Bi2CoFeO6 (P21/c) | r2SCAN+U | cell volume per atom: 11.9 Å^3/atom
Rb3Co4O8 (P-4) | r2SCAN+U | cell volume per atom: 17.2 Å^3/atom
LiMnGaAs2 (Pmmn) | r2SCAN+rVV10 | cell volume per atom: 20.1 Å^3/atom
V2SI2 (I4mm) | r2SCAN+rVV10 | cell volume per atom: 26.7 Å^3/atom
Be5W2N6 (P3m1) | PBE | cell volume per atom: 8.2 Å^3/atom
KSnBr3 (Pnma) | HSEsol | cell volume per atom: 31.7 Å^3/atom
NiCoAc2O6 (R-3) | r2SCAN+U | cell volume per atom: 12.0 Å^3/atom
SiPN3 (Cc) | r²SCAN | cell volume per atom: 11.2 Å^3/atom
Li2V5F12 (P-3) | r2SCAN+rVV10 | cell volume per atom: 11.6 Å^3/atom
Ba3P14 (C2) | r2SCAN+rVV10 | cell volume per atom: 25.9 Å^3/atom; vs experimental value: Ba3P14 (P21/c): volume 24.94 Å³/atom (diffraction)
MnSb2O6 (P-31m) | r2SCAN+U | cell volume per atom: 12.2 Å^3/atom; vs experimental value: volume 12.16 Å³/atom (298 K, diffraction)
RaPbF4 (P4/nmm) | r2SCAN+rVV10 | cell volume per atom: 17.7 Å^3/atom
K2MoBr6 (P4/mnc) | r2SCAN+rVV10 | cell volume per atom: 30.2 Å^3/atom
Ce2Mg14Hg3 (R-3m) | PBE | cell volume per atom: 23.4 Å^3/atom
Cd2P3Cl (C2/c) | r²SCAN | cell volume per atom: 22.6 Å^3/atom; vs experimental value: Cd2P3Cl (Cc): volume 22.13 Å³/atom (diffraction)
CsAsF6 (R-3) | HSE06 | cell volume per atom: 18.6 Å^3/atom
KNa2Ni3O6 (C2/m) | r2SCAN+U | cell volume per atom: 10.6 Å^3/atom
FeF4 (P2_1/c) | r2SCANh | cell volume per atom: 12.5 Å^3/atom
AcOI (P4/nmm) | r2SCAN+rVV10 | cell volume per atom: 27.8 Å^3/atom
RbBiF4 (I41md) | r²SCAN | cell volume per atom: 18.4 Å^3/atom
MnCrO4 (Cmcm) | PBE | cell volume per atom: 12.4 Å^3/atom; vs experimental value: volume 12.84 Å³/atom (298 K, diffraction)
LaHS (P63/mmc) | r2SCAN+rVV10 | cell volume per atom: 17.9 Å^3/atom
HgAu2(CN)4 (C222) | r2SCAN+rVV10 | cell volume per atom: 17.3 Å^3/atom
SrSnF6 (R-3) | r2SCAN+rVV10 | cell volume per atom: 16.1 Å^3/atom
LiVMoCl6 (P312) | r2SCAN+U | cell volume per atom: 23.6 Å^3/atom
MgZrCu2 (Fm-3m) | PBE | cell volume per atom: 16.3 Å^3/atom
V2O3 (C2/m) | r2SCAN+U | cell volume per atom: 11.9 Å^3/atom; vs experimental value: V2O3 (R-3c): volume 9.91 Å³/atom (diffraction)
MgGa2S4 (P-3m1) | r2SCAN+rVV10 | cell volume per atom: 20.6 Å^3/atom; vs experimental value: MgGa2S4 (C2/c): volume 20.81 Å³/atom (diffraction)
Rb2MnSe2 (Ibam) | HSE06 | cell volume per atom: 33.7 Å^3/atom; vs experimental value: volume 33.13 Å³/atom (diffraction)
HfPdGe (P-62m) | r²SCAN | cell volume per atom: 16.9 Å^3/atom
FeMo2O6 (P4_2/mnm) | r2SCAN+U | cell volume per atom: 11.1 Å^3/atom
Ba2CrTcO6 (R-3m) | r2SCAN+U | cell volume per atom: 13.3 Å^3/atom